Simulation summary

TiMoS4 (P-6m2) / revTPSS (remark: doubtful) / density of states within about 0.2 eV of the Fermi level: 0.196 states/eV per atom
Si5NbC3N3 (P3m1) / r²SCAN / density of states within about 0.4 eV of the Fermi level: 0.129 states/eV per atom
AlN (F-43m), +2% biaxial strain in the (111) plane, other dimensions held / PBE+D3(BJ)-ATM (remark: without LO-TO splitting) / highest zone-center phonon frequency: 627 cm⁻¹ [observed: AlN (F-43m): highest zone-centre phonon = 646 cm⁻¹ (film, infrared spectroscopic ellipsometry)]
AlGa2BP4 (Cm) / MACE-MPA-0 (machine-learned potential) / formation energy: -0.29 eV per atom
LiMn2F7 (C2/c) / PBE+U / lattice constant a: 17.15 Å / lattice constant b: 5.106 Å / lattice constant c: 5.596 Å / β of the conventional cell: 90.60 °
In3P2Sb (P3m1) / r²SCAN / shear modulus (Hill average): 28.43 GPa / Young's modulus (Hill average): 73.00 GPa / elastic constant C11: 98.85 GPa / elastic constant C12: 36.70 GPa / elastic constant C13: 31.10 GPa / elastic constant C33: 111.3 GPa
Al2Ga3InN6 (Cm), -1% uniaxial deformation along [010] / r²SCAN (remark: doubtful) / hole mass (harmonic mean over directions): 0.634 m_e
cubic TiBaO3, +3% uniaxial deformation along [111] / LDA / volume: 12.5 Å³ per atom [observed: unstrained TiBaO3 (Pm-3m): volume = 12.87 Å³/atom (diffraction)]